According to r²SCAN+D3(BJ)-ATM+SOC, wurtzite AlSb in P63mc has a V/N of 29.1 Å^3/atom. Experimentally, AlSb (F-43m) has a volume of 28.86 Å³/atom (diffraction).